KLi2P (R-3m, no. 166)
functional: HSE
calculated band gap: 1.3 eV

AsCl5 (Pmmn, no. 59)
functional: rev-vdW-DF2
calculated band gap: 1.0 eV

ArNiF4 (P-1)
functional: HSE
calculated band gap: 0.6 eV

Li2Mg3SnTe2 (R-3m)
functional: HSE
calculated band gap: 0.7 eV

Cl5H3NSb (Cm, no. 8)
functional: optB86b-vdW
calculated band gap: 2.6 eV

F4MnRb2 (I4/mmm, no. 139)
functional: HSE
calculated band gap: 5.0 eV

Co2O5Sr2 (Pmmm, no. 47)
functional: r2SCAN+U
calculated band gap: 1.3 eV

GeTeU (I4/mmm, no. 139)
functional: r2SCAN+rVV10
calculated band gap: 0.0 eV

F10I5K3Na12 (P4/mmm, no. 123)
functional: HSE
calculated band gap: 4.8 eV

Sr2ScAlO5 (Ima2)
functional: HSE
calculated band gap: 4.9 eV

Br6PdS2 (P-1, no. 2)
functional: HSE
calculated band gap: 2.3 eV

CsKSi2 (C2/c, no. 15)
functional: r²SCAN
calculated band gap: 1.6 eV

ISeTi (P2_1/m, no. 11)
functional: r2SCAN+rVV10
calculated band gap: 0.0 eV

CoNi2O6 (P-31m, no. 162)
functional: HSE
calculated band gap: 2.2 eV

O3Rb2Sn2 (Pmmn, no. 59)
functional: GGA-PBE
calculated band gap: 1.4 eV

Au3BiI6 (P-1, no. 2)
functional: HSE
calculated band gap: 1.8 eV

cubic double perovskite Ba2NbO6Y
functional: DD-r2SCANH with spin-orbit coupling
calculated band gap: 5.4 eV
measured: band gap = 3.8 eV (powder, diffuse reflectance)

O6Pb2SrTe (Fm-3m, no. 225)
functional: r2SCANh
calculated band gap: 3.4 eV

AsCoMnNi (P4/nmm, no. 129)
functional: r²SCAN
calculated band gap: 0.0 eV

CoO6RuSb (P4_2nm, no. 102)
functional: r2SCAN+U
calculated band gap: 0.0 eV

BMoRe (P4/mbm, no. 127)
functional: GGA-PBE
calculated band gap: 0.0 eV

Cl11Hg5K (C2/m, no. 12)
functional: r2SCAN+D3
calculated band gap: 3.1 eV

Cs2Ge4Sr (R3, no. 146)
functional: HSE
calculated band gap: 1.9 eV

WSi2N4 (P63/mmc)
functional: HSE
calculated band gap: 2.6 eV

K3Cu2AuTe3 (P63/mmc)
functional: GGA-PBE
calculated band gap: 0.0 eV

rock-salt BaO (Fm-3m, no. 225)
functional: HSEsol
calculated band gap: 3.1 eV
measured: band gap = 4.0 eV (rocksalt)

ClO2Ta (Cmcm, no. 63)
functional: HSE
calculated band gap: 3.6 eV

H3La2Sb (P-3m1, no. 164)
functional: r2SCANh
calculated band gap: 1.4 eV

Co5Pd (P-62m, no. 189)
functional: r²SCAN
calculated band gap: 0.0 eV

tetragonal FLaO
functional: GGA-PBE
calculated band gap: 4.4 eV

half-Heusler LiMgSb
functional: evGW0
calculated band gap: 2.1 eV

Lu2SbO3Br3 (C2/m)
functional: HSE
calculated band gap: 3.0 eV